Sr2N (R-3m): theory against experiment

### Density
| source | value | notes |
|---|---|---|
| expt. | 3.547 g/cm³ | X-ray |
| PBEsol | 3.652 g/cm³ | calculated |
| PBE+D3(BJ) | 3.656 g/cm³ | calculated |
| r2SCAN+rVV10 | 3.57 g/cm³ | calculated |
| PBE | 3.509 g/cm³ | calculated |
| vdW-DF-cx | 3.66 g/cm³ | calculated |
| optB86b-vdW | 3.64 g/cm³ | calculated |
| r2SCAN+D3(BJ) | 3.584 g/cm³ | calculated |
| rev-vdW-DF2 | 3.63 g/cm³ | calculated |
| r2SCAN | 3.52 g/cm³ | calculated |

### Lattice constant c
| source | value | notes |
|---|---|---|
| expt. | 20.696 Å | anti-CdCl2 type, neutron powder diffraction |
| r2SCAN+D3(BJ) | 20.8 Å | calculated |
| rev-vdW-DF2 | 20.62 Å | calculated |
| PBEsol | 20.67 Å | calculated |
| r2SCAN | 21.05 Å | calculated |
| PBE+D3(BJ) | 20.47 Å | calculated |
| PBE | 20.93 Å | calculated |

### Lattice constant a
| source | value | notes |
|---|---|---|
| expt. | 3.857 Å | anti-CdCl2 type, neutron powder diffraction |
| PBE+D3(BJ) | 3.814 Å | calculated |
| r2SCAN+D3(BJ) | 3.821 Å | calculated |
| r2SCAN | 3.841 Å | calculated |
| PBE | 3.85 Å | calculated |
| rev-vdW-DF2 | 3.819 Å | calculated |
| PBEsol | 3.798 Å | calculated |

### Bulk modulus
| source | value | notes |
|---|---|---|
| expt. | 33 GPa | synchrotron powder XRD in a diamond-anvil cell at room temperature |
| PBEsol | 27.49 GPa | calculated |
| PET-OMAD-S (machine-learned potential) | 15.29 GPa | calculated |
| r2SCAN+rVV10 | 28 GPa | calculated |
| r2SCAN | 27 GPa | calculated |
| PBE | 25.86 GPa | calculated |